CaFeSi2O6 (space group C2/c), no spin by LAK -> calculated direct band gap 2.419 eV
wurtzite GaP (space group P6_3mc) by DFT-LDA -> calculated direct band gap 1.273 eV; vs experiment: GaP (P63mc): band gap 2.19 eV (nanostructure, film, 10 K, photoluminescence excitation)
BaZrN2 (space group I-42d) by r²SCANh -> calculated direct band gap 3.273 eV; vs experiment: BaZrN2 (P4/nmm): smallest direct gap 1.99 eV (298 K, diffuse reflectance)
CoPSe (space group P2_1/c), at 12 GPa by HSEsol -> calculated direct band gap 1.513 eV